Computed values

In experiments on unstrained FeZn13 (C2/m), the volume is 14.66 Å³/atom (293 K, diffraction). With r2SCAN meta-GGA, we obtain for zeta phase FeZn13 (+1.2% (001) biaxial strain) an average volume per atom of 14 Å^3/atom.
Calculations on SiCoGe in Pnma (-2% [010] uniaxial strain) with N12 yield an average volume per atom of 13 Å^3/atom.